{"compound": "strontium titanium manganese oxide Sr2TiMnO6", "space_group": "P4/mmm, No. 123", "system": "P4/mmm atomic arrangement with 67% mixed pairs", "method": "DFT-LDA", "net moment [μB per atom]": 0.30}
{"compound": "strontium manganese cobalt oxide Sr2MnCoO6", "space_group": "Fm-3m, No. 225", "system": "uniaxially strained by -2.4% along [110]", "method": "GGA-PBE", "net moment [μB per atom]": 0.57}
{"compound": "chromium tantalum selenide CrTaSe4", "system": "freestanding sheet", "method": "GGA-PBEsol", "net moment [μB per atom]": 0.42}
{"compound": "hafnium vanadium selenide Hf3V2Se10", "space_group": "P-3m1, No. 164", "system": "(0001) biaxial strain, ε = +3%", "method": "PBE+D3(BJ)", "remark": "doubtful", "net moment [μB per atom]": 0.00}
{"compound": "iron selenide FeSe", "space_group": "Cmme, No. 67", "system": "at 2 GPa", "method": "rev-vdW-DF2", "net moment [μB per atom]": 0.00}
{"compound": "hafnium zirconium vanadium sulfide HfZrV2S8", "space_group": "P2/m, No. 10", "system": "ferromagnetic", "method": "r²SCAN+rVV10", "net moment [μB per atom]": 0.17}
{"compound": "CrCo3Tl2Se4", "space_group": "P-4m2", "method": "rev-vdW-DF2", "remark": "doubtful", "net moment [μB per atom]": 0.37}
{"compound": "Cr2S3", "space_group": "R-3", "system": "+2.4% uniaxial strain along [0001]", "method": "DFT-LDA", "net moment [μB per atom]": 0.00}
{"compound": "cubic RuCaO3", "method": "GGA-PBE", "remark": "doubtful", "net moment [μB per atom]": 0.37}
{"compound": "NiFe intermetallic", "space_group": "R-3m, No. 166", "system": "uniaxially strained by +1% along [11-20]", "method": "GGA-PBEsol", "net moment [μB per atom]": 1.54, "expt.": "unstrained NiFe (alloy, Fm-3m): saturation moment per atom 1.64 μB (magnetic induction)"}
{"compound": "molybdenum rhenium telluride MoReTe4", "space_group": "P-6m2, No. 187", "method": "r²SCAN", "net moment [μB per atom]": 0.16}
{"compound": "Fe2PtNi intermetallic", "space_group": "R3m, No. 160", "method": "GGA-PBEsol", "remark": "doubtful", "net moment [μB per atom]": 1.57}
{"compound": "SbFeO3", "space_group": "R3m, No. 160", "method": "vdW-DF-C09", "remark": "not the ground state", "net moment [μB per atom]": 0.67}
{"compound": "Cr3Mn3Zn2C2", "space_group": "P-4m2", "method": "GGA-PBEsol", "remark": "doubtful", "net moment [μB per atom]": 0.87}
{"compound": "CrPCl", "system": "freestanding sheet, uniaxial strain ε_yy = +1%, y in-plane and ⊥ shortest lattice vector", "method": "GGA-PBEsol", "net moment [μB per atom]": 0.67}
{"compound": "sodium cobalt chloride NaCoCl3", "space_group": "Cmcm, No. 63", "system": "(001) biaxial strain, ε = +1.6%", "method": "GGA-PBE", "net moment [μB per atom]": 0.60}